Computed values

| Compound | Space group | System | Method | Remark | Result | observed |
|---|---|---|---|---|---|---|
| orthorhombic TaZr2Mn | Immm | on the lattice of TaNb2Mn | PBEsol | without LO-TO splitting | highest optical phonon frequency at Γ 287 cm-1 | - |
| hexagonal BaHOI | P63mc | - | PBEsol | - | min. optical phonon freq. at Γ (imag. as negative) 14.37 cm-1; average electronic part of the relative permittivity 3.536; n_∞ (orientational average) 1.880; Δn (n_e − n_o) 0.021 | - |
| monoclinic Hf2ZrSe4S2 | Cm | - | PET-MAD-S 1.6 (machine-learned potential) | - | atomic volume 24.8 Å³/atom | - |
| tetragonal TiCoAg | I4mm | - | HSE06 | - | G_H 64.93 GPa; modulus of elasticity (Hill average) 169.6 GPa; stiffness matrix element C11 214.4 GPa; stiffness matrix element C12 147.5 GPa; stiffness matrix element C13 108.3 GPa; stiffness matrix element C33 175.6 GPa | - |
| rhombohedral Sc2GeSe | R-3m | - | HSE06 | without LO-TO splitting | highest optical phonon frequency at Γ 264 cm-1 | - |
| tetragonal CaNiSn | P4/nmm | - | SevenNet-l3i5 (machine-learned potential) | - | min. optical phonon freq. at Γ (imag. as negative) -49.08 cm-1 | - |
| tetragonal YOsGe3 | I4mm | - | vdW-DF3-opt1 | - | density of states within about 0.2 eV of the Fermi energy 0.350 states/eV per atom | - |
| BiTeI | P3m1 | - | HSE06+D3(BJ) | - | calculated band gap 1.58 eV | band gap = 0.36 eV (trigonal polar layered, optical spectroscopy) |